{"compound": "Mg3CdO4", "space_group": "P-43m, no. 215", "method": "MACE-MPA-0 (machine-learned potential)", "S-wave velocity of the polycrystalline material [km s⁻¹]": 3.055, "θ_D from elastic constants [K]": 430.4}
{"compound": "Al2SbP(11-20) slab", "space_group": "R3m, no. 160", "system": "4.1 Å thick film", "method": "DFT-PBE", "remark": "doubtful: it includes the strain energy of another functional's geometry", "surface energy per unit area [J/m²]": 0.50}
{"compound": "Mo3SnTe8", "space_group": "Pm, no. 6", "method": "PBE+D3(BJ)", "unit-cell edge length a [Å]": 6.316, "b lattice parameter [Å]": 3.515, "lattice parameter c [Å]": 13.70, "D_calc [g/cm3]": 7.796, "mean nearest-neighbour distance [Å]": 2.773, "conventional unit cell angle β [degrees]": 90.86}
{"compound": "Ge2S3Se", "system": "P substituting for S (PS) (site 1 of 3) in a sheet, x_P = 16.7%", "method": "DFT-PBEsol", "remark": "doubtful", "work function [eV]": 5.65}
{"compound": "double perovskite barium yttrium tantalate", "space_group": "Fm-3m, no. 225", "method": "DFT-PBE", "unit-cell edge length a [Å]": 8.511, "D_calc [g/cm3]": 6.900, "mean nearest-neighbour distance [Å]": 2.234, "minimum interatomic distance [Å]": 2.010, "experiment": "a = 8.42 Å (laboratory powder X-ray diffraction)"}
{"compound": "CaSi (calcium monosilicide)", "system": "(100)-oriented slab, approximately 11 Å thick, with Ba on the outermost Ca sites", "method": "DFT-r2SCAN", "theoretical E_gap [eV]": 0.00}
{"compound": "CdI2-type hafnium disulfide", "system": "2D sheet, thickness 1 layer", "method": "DFT-PBE", "remark": "doubtful: it includes the strain energy of another functional's geometry", "enthalpy of formation [eV/atom]": -1.60}
{"compound": "Al4BP5", "space_group": "Cm, no. 8", "method": "DFT-PBE", "remark": "doubtful", "m_e* [m_0]": 0.42}
{"compound": "ZnSiO3", "space_group": "R32", "system": "Al substituting for Si, 12.5% Al", "method": "DFT-PBEsol", "remark": "doubtful", "M_tot per cell [Bohr magnetons]": 0.186, "highest spin moment of any atom [Bohr magnetons]": 0.011}
{"compound": "In2SeS", "space_group": "P-3m1, no. 164", "method": "HSE06@PBE", "theoretical E_gap [eV]": 1.24}
{"compound": "Cs2IrCl6 (cesium hexachloroiridate(IV))", "space_group": "Fm-3m, no. 225", "system": "(111) facet, 17.5 Å thick film", "method": "DFT-PBEsol", "work function [eV]": 5.60}
{"compound": "AlGaO3(11-20) slab", "space_group": "R3c, no. 161", "system": "7.3 Å thick film", "method": "HSE06@PBE", "conduction band minimum below the vacuum level [eV]": 4.24}